First-principles data

magnetite (Fe3O4) (Fd-3m), +0.8% biaxial strain in the (001) plane by GGA-PBE (remark: doubtful: the average over energy may be far from the value at the Fermi level itself, and can even change the other way) -> spin polarization around the Fermi energy -70.59 %
GaInO<sub>6</sub>Y<sub>2</sub> (P-6m2, #187) by GGA-PBEsol (remark: doubtful: it includes the strain energy of another functional's geometry) -> E<sub>f</sub> -2.7 eV atom⁻¹
Hf<sub>2</sub>O<sub>10</sub>Zr<sub>3</sub> (R-3m, #166), at a pressure of 8 GPa by SevenNet-0 (machine-learned potential) -> V/N 11 Å³/atom
Co4GeSi3 (R3) by GGA-PBE -> unit cell dimension a 6.322 angstrom, lattice constant c 7.801 angstrom, crystallographic density D<sub>x</sub> 7.244 g/cc, average nearest-neighbor distance 2.331 angstrom, shortest Ge–neighbor distance in the first coordination shell 2.369 angstrom, longest Ge–neighbour distance in the first coordination sphere 2.788 angstrom
CoMnNi<sub>2</sub> (Pmmm, #47), -3.6% uniaxial deformation along [100], cell otherwise fixed by GGA-PBEsol -> net spin moment 0.0 μB per atom
MoS<sub>2</sub>Se<sub>2</sub>W (Pm, #6), (001) in-plane biaxial strain of +2% by GFN1-xTB (tight binding) -> theoretical minimum vertical band gap 1.022 eV; vs observed: MoS2Se2W (alloy, P63/mmc): optical gap 1.74 eV (nanostructure, UV-Vis absorbance)
O<sub>4</sub>RuV (Cmmm, #65), (001) in-plane biaxial strain of +2% by GGA-PBE -> D(E) averaged from about 0.2 eV below to about 0.2 eV above E<sub>F</sub> 0.583 states/eV per atom, strain energy 10.14 meV per atom, average of the two in-plane principal stresses (tension taken as positive) 8.274 GPa
Br<sub>3</sub>Cl<sub>3</sub>Cs<sub>2</sub>Pb<sub>2</sub> (R-3m, #166), (0001) in-plane biaxial strain of +1% by GGA-PBEsol -> theoretical minimum vertical band gap 1.518 eV; vs observed: unstrained CsPbBr1.5Cl1.5 (alloy, Pnma): band gap 2.6 eV (diffuse reflectance)
AsBaLi (P-6m2, #187) by GGA-PBEsol -> E<sub>f</sub> -0.9 eV atom⁻¹
Ga<sub>5</sub>P<sub>3</sub>Sb<sub>2</sub> (R3m, #160) by r²SCAN -> V/N 24 Å³/atom
C<sub>2</sub>SiV (P3m1, #156) by LAK -> D(E) averaged from about 0.4 eV below to about 0.4 eV above E<sub>F</sub> 0.293 states/eV per atom
SnReSe4 (P-6m2, no. 187) by LDA -> D(E) averaged from about 0.2 eV below to about 0.2 eV above E<sub>F</sub> 0.587 states/eV per atom
Al<sub>2</sub>CoNi (P4/mmm, #123), at a pressure of 4.5 GPa by GGA-PBEsol -> frequency of the lowest Γ-point optical mode (negative values denote imaginary frequencies) 195.8 cm-1
Ga3AlP3As (Cm), +3% biaxial strain in the (010) plane by GGA-PBE -> harmonic mean of the directional hole effective masses 0.152 mₑ, strain energy 19.16 meV per atom, average of the two in-plane principal stresses (tension taken as positive) 4.511 GPa
AlGaO<sub>3</sub> (R3c, #161) by r²SCAN -> theoretical E<sub>gap</sub> 4.3 eV; vs observed: AlGaO3 (alloy, R-3c): band gap 6.45 eV (film, XPS energy-loss onset)
PbSSeSn (R3m, #160), (0001) in-plane biaxial strain of +1% by GGA-PBEsol -> strain energy 1.140 meV per atom, average of the two in-plane principal stresses (tension taken as positive) 0.778 GPa
Sr2CdAlBi4 (I-4m2) by PET-OMAD-S (machine-learned potential) -> frequency of the lowest Γ-point optical mode (negative values denote imaginary frequencies) 33.77 cm-1
AsGaInP (P3m1, #156), (11-20) in-plane biaxial strain of +0.5% by PET-OMat-S+D3(BJ) (machine-learned potential) -> strain energy 0.452 meV per atom, average of the two in-plane principal stresses (tension taken as positive) 0.619 GPa
AgAu<sub>2</sub>In<sub>2</sub> (P3m1, #156), (0001) biaxial strain, ε<sub>∥</sub> = +4.5%, ε<sub>⊥</sub> = 0 by r²SCAN+D3(BJ) (remark: doubtful) -> D(E) averaged from about 0.2 eV below to about 0.2 eV above E<sub>F</sub> 0.343 states/eV per atom
HfSiO4 (Cmmm) by PW91 -> E<sub>f</sub> -2.9 eV atom⁻¹; vs observed: HfSiO4 (hafnon (zircon structure), I41/amd): formation enthalpy -2050.6 kJ/mol (298 K, drop solution calorimetry)
Ga2TeSe (R3m) by PBE+D3 -> K<sub>0</sub> 27 GPa
In<sub>2</sub>S<sub>6</sub>Zn<sub>3</sub> (P3m1, #156) by PBEsol+D4 -> E<sub>f</sub> -0.7 eV atom⁻¹
YFeS3 (Pm-3m) by GGA-PBEsol (remark: doubtful) -> net spin moment 0.5 μB per atom
Fe8Co7Ni (P4/mmm), +1% biaxial strain in the (001) plane, other dimensions held by GGA-PBE -> net spin moment 2.2 μB per atom